Crystal & Symmetry & Case & Method & Remark & Average volume per atom [Å³/atom] & experimental value \\
\hline
monoclinic AgNCO & P2$_1$/m, #11 & uniaxially strained by -4.5% along [100] & r²SCAN+D3(BJ) & - & 13.9 & unstrained AgNCO (P21/m): volume = 14.89 Å³/atom (diffraction) \\
CsAuO2 & C2/m & - & r²SCAN+rVV10 & doubtful: it relaxed to a cell whose proportions differ from the given one's by over 8% & 20.0 & - \\
tetragonal BaLaMnO$_4$ & I4mm, #107 & - & DFT (PBEsol) & - & 13.9 & - \\
tetragonal Ti$_3$Co$_2$Ga & P4/mmm, #123 & - & r2SCAN meta-GGA & - & 13.8 & - \\
tetragonal Fe$_4$HfSi$_3$ & P4/mmm, #123 & - & SCAN & - & 11.2 & - \\
MgNiO2 & P4/mmm & - & DFT-LDA & doubtful & 8.5 & - \\
orthorhombic ordered CdS$_{0.5}$Te$_{0.5}$ & Pmn2$_1$, #31 & under 1.5 GPa pressure & HSE06 hybrid DFT & - & 29.1 & - \\
tetragonal MgZr$_3$ & I4/mmm, #139 & under biaxial strain of -0.75% in the (001) plane & EAM (force field) & - & 22.4 & - \\
rhombohedral Hf$_2$CAl & R3m, #160 & - & vdW-DF3-opt1 & - & 16.4 & - \\
monoclinic ordered ZnSnAs$_{1.5}$Sb$_{0.5}$ & C2, #5 & - & HISS & - & 26.4 & - \\
monoclinic ZrTi$_2$C & C2/m, #12 & - & PET-MAD-S 1.6 (machine-learned potential) & - & 15.6 & - \\
orthorhombic ordered Ta$_{0.25}$Nb$_{0.75}$VAl & Pmm2, #25 & under biaxial strain of +1% in the (001) plane & DFT (PBEsol) & - & 15.4 & - \\